Simulation summary

[DFT (PBEsol)] NiFe(11-20) surface (#187), 4.9 Å thick film: density of states within about 0.2 eV of the Fermi level = 0.969 states/eV per atom, largest spin moment on one atom = 2.899 μB
[revPBE+D3(BJ)] GeSiO4(100) surface (#31), 7.0 Å thick film: electron affinity = 5.85 eV
[DFT (PBE)] MnO2 (#102): lattice constant a = 4.439 Å, lattice constant c = 2.869 Å
[DFT (PBE)] MoW3S8, 2D slab (remark: doubtful: it includes the strain energy of another functional's geometry): energy of mixing from MoS2 and WS2 as such sheets = -2.366 meV/atom
[MACE-MPA-0 (machine-learned potential)] Rh2O3 (R-3c): volume = 10.9 Å³/atom
[PET-OMat-S (machine-learned potential)] trirutile Fe2TeO6(001) surface, 9.0 Å thick film (remark: not the ground state): surface energy = 1.25 J/m2
[DFT (PBE)] Ta2NbC3(001) surface (#139), 13.5 Å thick film: density of states within about 0.2 eV of the Fermi level = 0.307 states/eV per atom
[HSE06@PBE] Ca2NCl(11-20) surface (#166), 10.9 Å thick film: electron affinity = 1.44 eV
[DFT (PBEsol)] Li2PbGeS4(100) surface (#121), 13.0 Å thick film: theoretical band gap = 2.00 eV [measured: bulk Li2PbGeS4 (I-42m): band gap 2.41 eV]
[DFT (PBE)] CoAgAs4 (P21/c), neutral Ag vacancy, 24-atom cell: mean outward shift of the defect site's first shell of neighbours = 0.015 Å, largest shift of a host atom = 1.237 Å
[vdW-DF-cx] TiTaSi2(010) surface (#187), 7.3 Å thick film (remark: doubtful: it includes the strain energy of another functional's geometry): surface energy = 2.37 J/m2
[DFT (LDA)] Pb2SSe(110) surface (#123), 9.0 Å thick film: electron affinity = 3.98 eV
[HSEsol] Ge2Si (#12), biaxially strained by +0.5% in the (001) plane ({311} in cubic notation): theoretical widest gap near the Fermi level = 1.153 eV, theoretical gap between filled and empty levels = 1.153 eV
[MEAM (force field)] MgAl7 (R-3m): bulk modulus = 71 GPa
[MACE-MPA-0 (machine-learned potential)] TiNbCuAl5 (P4/mmm), neutral Al-on-Ti antisite, 32-atom cell, from the pure elements: formation energy = 1.03 eV
[PET-MAD-S 1.6 (machine-learned potential)] CaCd3Si (P4/nmm): volume = 22.8 Å³/atom
[HSE06@PBE] ZrSSe (C2/m), sheet, 1 layer: theoretical smallest direct gap = 1.626 eV
[r2SCAN+rVV10] BaPtSi3(100) surface (#107), 8.8 Å thick film: theoretical band gap = 0.00 eV [measured: bulk BaPtSi3 (BaNiSn3 type, I4mm): band gap 0 eV (a metal, no gap)]
[hybrid DFT (HSE06)] ZnSiN2 (#156): theoretical widest gap near the Fermi level = 1.874 eV, theoretical gap between filled and empty levels = 1.874 eV
[DFT (LDA)] rhombohedral WS2, 2D slab, 2-layer stack: cleavage energy = 0.29 J/m2
[optB88-vdW] NbSe2 (#166), 2D slab, 4-layer stack: work function = 5.21 eV [measured: NbSe2 (P63/mmc): work function 5.9 eV]
[DFT (PBEsol)] CuNi7 (#225), zinc substitutional on nickel (next to 12 Ni), site fraction 1/28 (remark: doubtful): net spin moment of the cell = 13.23 μB
[DFT (LDA)] geikielite (MgTiO3) (remark: doubtful: it includes the strain energy of another functional's geometry): formation energy = -3.30 eV/atom [measured: formation enthalpy -1571.8 kJ/mol, or -3.2581 eV/atom (298 K)]
[DFT (r2SCAN)] YNbO4 (P2/c) (remark: doubtful: it includes the strain energy of another functional's geometry): formation energy = -3.50 eV/atom